Q: What does CHGNet 0.3.0+D3(BJ) (machine-learned potential) give for C6H6In2F2Se4 (No. 2) (at 1 GPa)?
A: The mean atomic volume is 14.6 Å³/atom.

Q: What does PET-MAD-S 1.6 (machine-learned potential) give for Sn3Si3C8 (R3m) (at 1.5 GPa)?
A: The mean atomic volume is 12.1 Å³/atom.

Task: estimate the r2SCAN+D3(BJ) result for Bi1 Li1 O2 (No. 11).
Answer: mean atomic volume 14.2 Å³/atom
In experiments on Bi1 Li1 O2 (Ibam), the volume is 14.51 Å³/atom (diffraction).

Task: estimate the LDA result for Pt3 S1 Se5 (No. 157) (remark: doubtful: it relaxed to a cell whose proportions differ from the given one's by over 8%).
Answer: mean atomic volume 18.8 Å³/atom

Task: estimate the TPSS result for Al2 La1 Lu1 O6 (No. 123).
Answer: mean atomic volume 10.2 Å³/atom

Q: What does PBEsol give for Al5 As3 N1 P1 (No. 160) (at 3 GPa)?
A: The mean atomic volume is 19.1 Å³/atom.

Task: estimate the PET-OMat-S (machine-learned potential) result for MnNi5Ga6 (Immm) (remark: not the ground state).
Answer: mean atomic volume 12.4 Å³/atom

Q: What does LAK give for MoCo3Pt4 (I4/mmm)?
A: The mean atomic volume is 14.5 Å³/atom.

Task: estimate the PBEsol result for Nb8 Rh1 (No. 69).
Answer: mean atomic volume 17.0 Å³/atom

Task: estimate the r2SCAN result for Ga2 Se1 Te1 (No. 46) (+3% biaxial strain in the (001) plane).
Answer: mean atomic volume 27.0 Å³/atom

Task: estimate the HSE06+D3 result for BTe3O3F15 (P63/m) (+3% biaxial strain in the (0001) plane).
Answer: mean atomic volume 15.8 Å³/atom
In experiments on unstrained BTe3O3F15 (P63/m), the volume is 15.40 Å³/atom (diffraction).

Task: estimate the BEEF-vdW result for Ca1 Co1 Sn2 (No. 129) (at 6 GPa).
Answer: mean atomic volume 21.1 Å³/atom

Task: estimate the r2SCAN result for Nb7 Ta4 (No. 2) (-1% biaxial strain in the (001) plane).
Answer: mean atomic volume 17.9 Å³/atom

Q: What does PBEsol give for As2 B5 P3 (No. 5)?
A: The mean atomic volume is 12.3 Å³/atom.

Task: estimate the r2SCAN result for Ag3 Cd6 Sr1 Zn1 (No. 38) (at 6 GPa).
Answer: mean atomic volume 20.3 Å³/atom

Task: estimate the PBEsol result for La1 Mn2 (No. 227) (remark: not the ground state).
Answer: mean atomic volume 16.6 Å³/atom